Computed values

## zirconium ruthenium nitride (ZrRuN2) [R-3m], +1.5% axial strain in the [11-20] direction
GGA-PBEsol results
remark: without LO-TO splitting
highest Γ-point phonon frequency: 604 cm⁻¹

## Cl2 I1 Li1 [R-3m]
SCAN results
hole effective mass (harmonic mean over directions): 1.505 mₑ

## BiInSeTe2, sheet
PW91 results
calculated energy gap: 0.7 eV

## scandium gallium aluminum oxide (ScGa2AlO6) [Cm], -0.75% (100) biaxial strain
GGA-PBE results
total energy per atom referenced to zero strain: 0.906 meV/atom
mean in-plane stress σ∥ (positive = tensile): -1.618 GPa

## Hf-Mn-Co compound Hf2MnCo [I4mm]
SevenNet-l3i5 (machine-learned potential) results
shear sound speed (polycrystalline): 1.416 km s⁻¹
Debye temperature from elastic constants: 191.4 K

## zinc-blende SiGe, -0.75% (001) biaxial strain
GGA-PBEsol results
density: 3.934 g/cm³
average distance from each atom to its closest neighbor: 2.399 angstrom
d_min(Ge–first shell): 2.399 angstrom
d_max from Ge to its first coordination shell: 2.399 angstrom
strain component in the direction normal to (001): 0.580 %

## Mg-Pt-Pd compound Mg2PtPd [Fm-3m], -1% axial strain in the [111] direction
EAM (force field) results
cell volume per atom: 18 Å³/atom

## cadmium zinc oxide (CdZnO2) [R3m]
HSE results
calculated lowest direct bandgap: 1.358 eV

## B1 N1 [F-43m]
HSE06@PBE results
calculated lowest direct bandgap: 10.56 eV
expt.: B1 N1 (hexagonal layered, P63/mmc): smallest direct gap 6.36 eV (film, 300 K, photocurrent excitation spectroscopy)

## TiSi [Cmmm], +3% biaxial strain in the (001) plane
PET-OMAD-S (machine-learned potential) results
total energy per atom referenced to zero strain: 16.11 meV/atom
mean in-plane stress σ∥ (positive = tensile): 5.646 GPa

## terbium arsenide (TbAs) [Fm-3m], +1% axial strain in the [110] direction
GGA-PBEsol results
net magnetization: 3.0 μ_B/atom

## SrAl2Si2 [P-3m1], -1% uniaxial strain along [0001]
CHGNet 0.3.0 (machine-learned potential) results
remark: without LO-TO splitting
highest Γ-point phonon frequency: 208 cm⁻¹

## hafnium titanium vanadium oxide (HfTiV2O8) [P2]
GGA-PBE results
net magnetization: 0.2 μ_B/atom

## Rb-Au compound RbAu [Pm-3m]
r²SCAN results
cell volume per atom: 34 Å³/atom
expt.: volume 34.41 Å³/atom (293 K, diffraction)

## cesium lead tin iodide (Cs2PbSnI6) [P4/m]
RPBE results
cell volume per atom: 51 Å³/atom

## cadmium nickel oxide (CdNiO2) [P3m1]
r²SCAN results
net magnetization: 0.5 μ_B/atom

## Br4 Hf2 N4 Ti1 Zr1, nanosheet
GGA-PBE results
calculated lowest direct bandgap: 1.395 eV

## barium yttrium protactinium oxide (Ba2YPaO6) [Fm-3m], under 2.5 GPa pressure
GGA-PBEsol results
remark: doubtful: the result may have an error that comes from the set-up or the analysis
hole effective mass (harmonic mean over directions): 0.955 mₑ

## Fe-Co-Pt-Ni compound Fe2Co2PtNi [Amm2], -1% (001) biaxial strain
EAM (force field) results
total energy per atom referenced to zero strain: 1.131 meV/atom
mean in-plane stress σ∥ (positive = tensile): -1.541 GPa

## Al1 B1 N2 [P3m1], -2.4% (0001) biaxial strain
GGA-PBEsol results
a: 2.783 angstrom
unit-cell parameter c: 4.708 angstrom
density: 3.461 g/cm³
average distance from each atom to its closest neighbor: 1.628 angstrom
d_min(Al–first shell): 1.782 angstrom
d_max from Al to its first coordination shell: 1.889 angstrom

## Bi1 Sb1 Tl2 [P4/mmm]
PBE+D3(BJ) results
calculated energy gap: 0.0 eV

## MnLi3 [P4/mmm]
vdW-DF2 results
near-Fermi-level density of states (DOS, window half-width ≈ 0.4 eV): 0.780 states/eV per atom
maximum atom-resolved spin moment: 4.022 μB

## zirconium titanium oxide (ZrTi3O8) [C222], uniaxial ε_[010] = +1.5%, ε⊥ = 0
PBEsol+U results
remark: doubtful
hole effective mass (harmonic mean over directions): 2.943 mₑ

## 4H-SiC, uniaxial ε_[0001] = -3%, ε⊥ = 0
GGA-PBEsol results
remark: without LO-TO splitting
highest Γ-point phonon frequency: 955 cm⁻¹
expt.: unstrained SiC (3-layer polytype, F-43m): highest zone-centre phonon 795 cm⁻¹ (Raman)